Hf2TiS3Se3, nanosheet, at the lattice parameters of Hf2ZrS3Se3 / DFT (PBE) / conduction band minimum below the vacuum level: 5.35 eV
WMoO6 (space group Cmm2), at 9 GPa / r2SCAN meta-GGA (remark: doubtful) / hole effective mass (harmonic mean over directions): 1.709 m_e
TaMoSe4 (space group P-6m2) / rev-vdW-DF2 / volume: 21.7 Å³/atom
Sr3Nb2VO9 (space group P-3m1) / r2SCAN meta-GGA / net magnetic moment μ: 0.20 μB per atom
YSc2GaN4 (space group I4/mmm) / r2SCAN+D3(BJ) / Debye temperature (elastic): 714.0 K
CrFeSb2 (space group P-3m1) / r2SCAN meta-GGA / electronic density of states near the Fermi level (within about 0.2 eV): 0.886 states/eV per atom / ⟨v_F⟩: 3.609 10⁵ m/s / electron spin polarization in an energy window around E_F: -46.47 % / maximum spin magnetic moment on a single atom: 3.068 Bohr magnetons
TiO2 (space group Fd-3m), +2.4% (001) biaxial strain / GFN1-xTB (tight binding) / volume: 21.4 Å³/atom [experimental value: unstrained TiO2 (P42/mnm): volume 10.41 Å³/atom (diffraction)]
Al2GeSiO7 (space group Cm) / DFT (PBE) / volume: 10.8 Å³/atom
Zr3FeAl2C (space group Fd-3m) / DFT (PBE) / heat of formation: -0.59 eV per atom
ordered Ti0.5Hf0.5RuN (space group P4mm) / PET-OMat-S (machine-learned potential) / heat of formation: 0.02 eV per atom
cubic PbTiO3 (space group Pm-3m), at 3 GPa / DFT (PBE) / volume: 12.3 Å³/atom [experimental value: PbTiO3 (P4mm) at ambient pressure: volume 12.68 Å³/atom (298 K, diffraction)]
Pd2AgLi (space group Fm-3m), on the lattice of Pd2AgCu / DFT (PBE) / calculated energy band gap: 0.00 eV
SrGaAl2Si (space group P-3m1), -1% uniaxial strain parallel to [1-100] / PET-MAD-S 1.6 (machine-learned potential) / strain energy: 0.558 meV per atom / uniaxial stress (tension positive): -0.732 GPa
HfVO4 (space group Cmmm), +1.5% uniaxial strain parallel to [001] / DFT (PBE) / electronic density of states near the Fermi level (within about 0.2 eV): 0.433 states/eV per atom / electron spin polarization in an energy window around E_F: 100 % / maximum spin magnetic moment on a single atom: 1.024 Bohr magnetons / strain energy: 2.087 meV per atom / uniaxial stress (tension positive): 4.068 GPa
TiHf2NbO8 (space group Cmm2) / vdW-DF2 / maximum spin magnetic moment on a single atom: 0.440 Bohr magnetons
LuScSi2O7 (space group C2) / B3LYP / calculated energy band gap: 7.00 eV